We ran DFT (PBEsol) on Y₂C₃N₆ [C2/m] ((001) plane strained biaxially by +2.4%) and found that its lowest optical phonon at the zone centre (negative if imaginary) is 102.0 cm⁻¹, its mean electronic relative permittivity is 4.526 and its long-wavelength refractive index (mean over directions) is 2.127. When CsAlBiH [P3m1] is calculated with DFT (r2SCAN), the volume is 30.5 Å³ per atom. We ran hybrid DFT (HSE06) on TaCr₂ [I4₁/amd] and found that its computed band gap is 0.00 eV. When ScNaS2 [R-3m] is calculated with optB86b-vdW, the volume is 24.6 Å³ per atom. We ran PBEsol+DMFT on Sr4NiPtZn2N2 [I4/mmm] and found that its computed band gap is 0.00 eV. Measurements on AlP (zincblende, F-43m) at ambient pressure find an electron mobility of 80 cm²/(V s) (300 K, high purity). We ran PBEsol on HSE06 bands with spin–orbit coupling on 2H-AlP (at 2 GPa) and found that its electron mobility at 300 K (mean over directions) is 344.6 cm²/(V s), its electron mobility at 300 K (in the basal plane) is 448.3 cm²/(V s), its electron mobility at 300 K (along c) is 137.0 cm²/(V s), its hole mobility at 300 K (mean over directions) is 110.4 cm²/(V s), its hole mobility at 300 K (in the basal plane) is 122.7 cm²/(V s) and its hole mobility at 300 K (along c) is 85.74 cm²/(V s). We ran DFT (r2SCAN) on MgZnTe2 [Pmc21] (-1.2% biaxial strain in the (100) plane) and found that its energy relative to the unstrained cell is 2.123 meV/atom and its mean in-plane stress, positive in tension is -0.906 GPa. We ran DFT (PBEsol) on ordered Ta₀.₇₅Nb₀.₂₅W [Pmm2] and found that its resistivity at 300 K is 67.6 μΩ cm. We ran PET-MAD-S 1.6 (machine-learned potential) on ZrNbAlC [P-6m2] and found that its lowest optical phonon at the zone centre (negative if imaginary) is 79.31 cm⁻¹. When KGeSb [P3m1] is calculated with DFT (r2SCAN), the lowest optical phonon at the zone centre (negative if imaginary) is 88.36 cm⁻¹, the mean lattice thermal conductivity at 300 K is 3.115 W/(m K), the lattice thermal conductivity across the c axis at 300 K is 3.495 W/(m K), the lattice thermal conductivity along the c axis at 300 K is 2.355 W/(m K) and the mean lattice thermal conductivity at 300 K with a single isotope of each element is 3.164 W/(m K). We ran DFT (r2SCAN) on Pb₄CdS₃Se₂ [R3m] and found that its lowest optical phonon at the zone centre (negative if imaginary) is 31.64 cm⁻¹. We ran TM on zinc-blende InP ((110) plane strained biaxially by -0.75%) and found that its energy relative to the unstrained cell is 1.263 meV/atom and its mean in-plane stress, positive in tension is -1.034 GPa. We ran r2SCAN+rVV10 on MgMnO2 [P4/mmm] (remark: not the ground state) and found that its formation energy is -2.42 eV per atom. We ran PET-OMat-S (machine-learned potential) on ordered Ba₀.₅Ca₀.₅Te [P4/mmm] and found that its volume is 39.3 Å³ per atom. We ran DFT (PBEsol) on GaSbAs₂ [R3̄m] (in the GaAlAs₂ lattice) and found that its resistivity times mean free path, ρλ (in the basal plane) is 9.142 10⁻¹⁶ Ω m² and its resistivity times mean free path, ρλ (along c) is 8.242 10⁻¹⁶ Ω m². When SiSSe [Ima2] ((010) plane strained biaxially by -1%) is calculated with HSE06+D3, the volume is 28.0 Å³ per atom. We ran HISS on MgCdGe₂P₄ [I4̄] and found that its computed band gap is 2.43 eV. We ran SCAN+rVV10 on MgIn2SnAs4 [I-42m] and found that its volume is 27.7 Å³ per atom. We ran SevenNet-l3i5 (machine-learned potential) on CeTaSbO [P4/nmm] and found that its formation energy is -1.42 eV per atom. We ran DFT (r2SCAN) on Mg₂ZnCd₂S₅ [Imm2] and found that its volume is 23.0 Å³ per atom. We ran PET-OMAD-S (machine-learned potential) on HfTaAg [P4/nmm] and found that its formation energy is -0.08 eV per atom. Experimentally, Pd3In (I4/mmm) has a formation enthalpy of -212.6 kJ/mol, or -0.5509 eV/atom (powder, 320 K, liquid-tin solution calorimetry). When Pd₃In [Pm3̄m] is calculated with DFT-LDA, the formation energy is -0.46 eV per atom. We ran DFT (r2SCAN) on CaTiF6 [Fm-3m] (-1% uniaxial strain along [110]) and found that its static dielectric constant is 5.9. When GaB4As3PSb [P1] (-2.4% uniaxial strain along [100]) is calculated with B1WC, the computed band gap is 1.47 eV.